Within DFT-r2SCAN, a neutral F interstitial in Rb2NaRuF6 (Fm-3m) (30-atom cell, from the pure elements) is found to have a ΔE$_f$ of -1.1 eV.

A neutral vacancy on the sulfur sublattice (site 3 of 4) in triclinic SrAs$_2$S$_4$ (P1) (35-atom cell, from the pure elements) was studied in r2SCAN+D4+SOC (remark: doubtful: it includes the strain energy of another functional's geometry), where its ΔE$_f$ equals 0.9 eV.

Boron on the phosphorus site (site 1 of 2) in hexagonal ZrP (P6$_3$/mmc) (1 in 16) was studied in MACE-MPA-0 (machine-learned potential), where its ΔE$_{sub}$ equals 1.4 eV.

Within BEEF-vdW, a neutral antimony-on-platinum antisite defect (site 1 of 5) in triclinic LaPt$_5$Sb (P-1) (42-atom cell, from the pure elements) (remark: doubtful: it includes the strain energy of another functional's geometry) is found to have a ΔE$_f$ of 0.4 eV.

orthorhombic LaZr$_2$NiN$_4$ (Cmcm) was studied in DFT-PBEsol, where its DOS within ~0.4 eV of E$_F$ equals 0.382 states/eV per atom.

orthorhombic MoW$_3$Ru$_{10}$Cu$_2$ (Imm2) was studied in DFT-HSE06, where its calculated VBM–CBM gap equals 0.0 eV.

Rb3LuF6 (C2/m) was studied in DFT-HSE06, where its calculated widest band gap in the vicinity of the Fermi level equals 7.949 eV and its calculated electronic gap between occupied and empty levels equals 7.949 eV.

Within DFT-HSE06, yttrium on the niobium site (7-fold site) in tetragonal Nb$_5$Te$_4$ (I4/m) (1 in 15) (remark: doubtful: the cells may differ in a second way, such as a distortion that only some of them made, so their differences needn't come from the stated change) is found to have a ΔE$_{sub}$ of -1.4 eV.

A neutral molybdenum-on-sulfur antisite defect (site 2 of 3) in hexagonal Mo$_3$VS$_6$Se$_2$ (P-6m2) (36-atom cell) was studied in DFT-r2SCAN, where its net μ$_{spin}$ per cell equals 4.994 μB and its largest single-site spin moment (m$_{max}$) equals 1.956 μB.

Within SCAN+rVV10, a sheet of HfZrS2Se2 (C2/m) (2 layers) is found to have an electron affinity of 5.2 eV.

Within DFT-r2SCAN, cubic TiMn$_3$Co$_4$ (Im-3m) (remark: doubtful) is found to have a DOS within ~0.4 eV of E$_F$ of 0.534 states/eV per atom, a spin polarization near the Fermi level of 48.50 %, a largest single-site spin moment (m$_{max}$) of 3.251 μB and an energy relative to the composition-weighted average of TiCo and MnCo in their Pm-3m forms of -89.14 meV atom⁻¹.

Within PBEsol+DMFT, a sheet of Mn2SSe2 (R-3m) (1 layer) is found to have a maximum long-time d-shell magnetic moment in the paramagnetic phase of 3.840 μB and a largest unscreened (instantaneous) d-shell local moment of 3.977 μB.

A neutral vacancy on the aluminum sublattice (site 2 of 6) in orthorhombic Ru$_3$CuAl$_6$ (Amm2) (30-atom cell, from the pure elements) was studied in MACE-MPA-0 (machine-learned potential), where its ΔE$_f$ equals 1.5 eV.

Within DFT-HSE06, a neutral copper-on-phosphorus antisite defect in hexagonal YCuP (P6$_3$/mmc) (24-atom cell, from the pure elements) (remark: doubtful: it includes the strain energy of another functional's geometry) is found to have a ΔE$_f$ of 3.7 eV.

rhombohedral BaOsF$_6$ (R-3m) was studied in SevenNet-l3i5+D3(BJ) (machine-learned potential) (remark: without LO-TO splitting), where its highest Γ-point phonon frequency equals 609 1/cm.

Selenium on the chlorine site in rhombohedral KClF$_6$ (R-3) (1 in 4) was studied in DFT-r2SCAN, where its unit cell dimension a equals 7.355 Å, its cell length c equals 7.111 Å, its average distance from the impurity site to the 6 nearest atoms equals 1.831 Å and its volume change per atom equals 0.716 %.

A film with its surfaces parallel to the (11-20) planes of La$_2$SbSe (about 9 Å thick ({110} on the underlying cubic axes)) was studied in SOGGA, where its DOS within ~0.2 eV of E$_F$ equals 0.509 states/eV per atom.

Within DFT (LDA), a tetragonal RbLiZnO$_2$(100) slab (I-4m2) (7.0 Å film) is found to have a valence band maximum below the vacuum level of 4.5 eV.

Measurements on GeO2 (amorphous) find an optical gap of 5.63 eV. α-cristobalite GeO$_2$ (P4$_1$2$_1$2) was studied in AM05, where its calculated widest band gap in the vicinity of the Fermi level equals 3.592 eV and its calculated electronic gap between occupied and empty levels equals 3.592 eV.

a trigonal ZrNiAuAl(10-10) slab (P-3m1) (11.0 Å film) was studied in DFT-HSE06, where its work function Φ equals 3.8 eV.

Bi substituting for Te (site 3 of 4) in Nb2MoSe2Te4 (P3m1) (1 in 16) was studied in DFT-HSE06 (remark: doubtful: the cells may differ in a second way, such as a distortion that only some of them made, so their differences needn't come from the stated change), where its DOS within ~0.4 eV of E$_F$ equals 0.453 states/eV per atom.

A neutral vacancy on the zirconium sublattice (next to 1 B and 5 N) in tetragonal Zr$_5$BN$_4$ (I4/m) (30-atom cell, from the pure elements) was studied in DFT-r2SCAN, where its ΔE$_f$ equals 4.3 eV.

a monoclinic SnTaNbO$_6$(010) slab (Cm) (3.8 Å film) was studied in DFT (LDA) (remark: doubtful: it includes the strain energy of another functional's geometry), where its specific surface energy equals 0.7 J/m2.

Within DFT-HSE06, tetragonal Pb$_2$VO$_4$ (I4/mmm) is found to have a net magnetization of 0.1 μB/atom.

monoclinic Mg$_2$MnSe$_3$ (Cm) was studied in DFT-PBEsol (remark: not the ground state; doubtful: it relaxed to a cell whose proportions differ from the given one's by over 8%), where its largest single-site spin moment (m$_{max}$) equals 4.146 μB.

Within r2SCAN+D3(BJ), the (110) surface of Rh2CuAl (Fm-3m) (4.2 Å film) is found to have a specific surface energy of 2.5 J/m2.

Within HSE12, a hexagonal Mg$_2$Ge(10-10) slab (P-62m) (12.3 Å film) (remark: doubtful: it includes the strain energy of another functional's geometry) is found to have a specific surface energy of 0.9 J/m2.

A neutral tungsten-on-silicon antisite defect (site 4 of 5) in monoclinic W$_4$MoGe$_5$Si$_5$ (Cm) (30-atom cell) was studied in DFT-r2SCAN, where its DOS within ~0.4 eV of E$_F$ equals 0.272 states/eV per atom.

Scandium on the titanium site in monoclinic ZrTiSe$_4$ (P2/m) (1 in 4) was studied in rVV10, where its DOS within ~0.4 eV of E$_F$ equals 0.226 states/eV per atom.

A neutral interstitial hydrogen atom in rhombohedral Y$_2$LuAlO$_6$ (R-3) (30-atom cell) was studied in DFT-r2SCAN, where its displacement d$_{max}$ of the most displaced host atom equals 0.684 Å.

orthorhombic La$_2$GdAl$_3$F$_{18}$ (Immm) was studied in HISS, where its largest single-site spin moment (m$_{max}$) equals 6.915 μB.

As measured, Sc2Te3 (Fddd) has a volume of 29.41 Å³/atom (298 K, diffraction). monoclinic Sc$_2$Te$_3$ (C2/m) was studied in DFT-PBEsol, where its volume equals 29 Å3/atom.